Calculated properties

Formula	Space group	Case	Method	Remark	Result	observed
iron monoboride	I4_1/amd	-	MACE-MPA-0 (machine-learned potential)	-	atomic volume 8 Å3/atom	FeB (Pnma): volume = 8.23 Å³/atom (300 K, diffraction)
LaLuO3	R-3	(10-11) surface, 9.6 Å film	hybrid DFT (HSE06)	-	VBM depth below vacuum 4.8 eV	-
YAuO2	R-3m	neutral V_Au defect, 28-atom cell	DFT (PBEsol)	-	total spin moment per cell 0.987 Bohr magnetons; maximum atom-resolved spin moment 0.082 Bohr magnetons	-
Zr4SnPN2	P-6m2	(11-20) surface plane, 8.3 Å film	DFT (r2SCAN)	-	surface energy σ 1.7 J m-2	-
Ca2LaRh	Cmcm	-	DFT (r2SCAN)	-	cell parameter a 3.957 Å; lattice parameter b 13.08 Å; c-axis lattice parameter 9.880 Å	-
V6FeIr	Pm-3	Al_Fe defect, 1 in 4	hybrid DFT (HSE06)	-	electronic density of states near the Fermi level (within about 0.4 eV) 0.513 states/eV per atom	-
ScAlN2	Pmm2	neutral N vacancy (site 6 of 6), 48-atom cell, from the pure elements	DFT (PBEsol)	-	defect formation enthalpy ΔHf 4.0 eV	-
lanthanum diarsenide	P2_1/c	(001) surface plane, 5.1 Å film	DFT (PBEsol)	-	theoretical energy band gap 0.0 eV	-
angelellite (Fe4As2O11)	-	-	DFT (r2SCAN)	not the ground state	cell parameter a 5.062 Å; lattice parameter b 6.514 Å; c-axis lattice parameter 6.618 Å	a = 6.461, b = 6.594, c = 5.036 Å (X-ray diffraction, on the paper's own axes)
CrRu3	Imm2	(100) surface plane, 8.0 Å film	hybrid DFT (HSE06)	-	electronic density of states near the Fermi level (within about 0.2 eV) 0.743 states/eV per atom	-
Ga4Al2PAs5	P1	neutral P_i defect, 24-atom cell, from the pure elements	DFT (LDA)	doubtful: it includes the strain energy of another functional's geometry	defect formation enthalpy ΔHf 2.6 eV	-
YTaN2O	Pmc2_1	(110) surface plane, 12.5 Å film	hybrid DFT (HSE06)	-	electron affinity 3.0 eV	-